First-principles data

We ran PET-OMAD-S (machine-learned potential) on ordered In<sub>0.5</sub>Al<sub>0.5</sub>N (space group Pna2<sub>1</sub>) and found that its volume is 12.7 Å³/atom.
When Sc<sub>2</sub>InAlO<sub>6</sub> (space group R3) is calculated with RPBE, the volume is 11.6 Å³/atom.
When ordered PbS<sub>0.2</sub>Te<sub>0.8</sub> (space group I4/mmm) is calculated with DFT-PBE, the lowest optical phonon at the zone centre (negative if imaginary) is -89.71 cm⁻¹.
We ran DFT (LDA) on AuAgHg<sub>2</sub> (space group Pmm2) and found that its calculated band gap is 0.00 eV.
When a sheet of Cr<sub>2</sub>F<sub>3</sub>Cl<sub>3</sub> (ΔL/L<sub>0</sub> = +2.4% along the in-plane direction orthogonal to a shortest lattice vector, other dimensions clamped) is calculated with DFT-PBEsol, the largest spin moment on one atom is 2.721 μB, the energy relative to the unstrained cell is 2.536 meV/atom and the uniaxial stress, positive in tension is 1.263 N/m.
We ran PET-MAD-S 1.6 (machine-learned potential) on gamma-Si3N4 (space group Fd-3m) and found that its volume is 8.2 Å³/atom. Experimentally, Si3N4 (P63/m) has a volume of 10.39 Å³/atom (150 K, diffraction).
When diamond cubic elemental silicon (space group Fd-3m) is calculated with vdW-DF2, the Vickers hardness (empirical estimate) is 9.207 GPa, the longitudinal speed of sound in a polycrystal is 8.483 km/s, the transverse speed of sound in a polycrystal is 5.322 km/s and the elastic Debye temperature is 625.9 K. When it is measured, the microindentation hardness is 1150 kgf/mm², the longitudinal speed of sound is 9101 m/s, the transverse speed of sound is 5.35 km/s (298 K, isotropic average from elastic moduli) and the Debye temperature is 640 K (bulk value).
When zinc blende gallium(III) antimonide (space group F-43m) (in the AlSb lattice) is calculated with PET-MAD-S 1.6+D3(BJ) (machine-learned potential), the bulk modulus is 45 GPa. When unstrained GaSb (zincblende, F-43m) is measured, the bulk modulus is 57 GPa.